First-principles data

the holmium lutetium sulfide HoLuS₃ (R3, #146) was studied in r2SCAN+rVV10, where its volume equals 25.0 Å³ per atom.

BePO₂F₃ (Ima2, #46) was studied in r²SCAN, where its density equals 2.20 g/cm³ and its energy above competing phases equals -35 meV/atom.

the dysprosium magnesium silicide Dy₂MgSi₂ (P4/mbm, #127) was studied in r²SCAN, where its volume equals 21.5 Å³ per atom. Experimentally, Dy2MgSi2 (P4/mbm) has a volume of 21.36 Å³/atom (diffraction).

CsAg₂PS₄ (C2, #5) was studied in r2SCAN+rVV10, where its formation energy equals -0.58 eV per atom.

the ruthenium technetium chloride RuTcCl₆ (P3̄1m, #162) was studied in r2SCAN+rVV10, where its volume equals 23.5 Å³ per atom.

Within r²SCAN, the praseodymium bismuth telluride PrBi₆Te (Pm, #6) is found to have a density of 9.17 g/cm³ and a states at Fermi level of 0.109 per eV per atom.

the hafnium nickel silicide Hf₆Ni₁₄Si₉ (Fm3̄m, #225) was studied in r²SCAN, where its magnetic moment equals 0.00 μB per atom.

Within r²SCAN, double perovskite Ba₂YIrO₆ is found to have a largest atomic moment of 0.85 μB, a magnetisation of 0.16 T, a size of the spin polarisation at Fermi level of 100 % and a lead of parallel spins over the best other order of 45 meV per magnetic atom.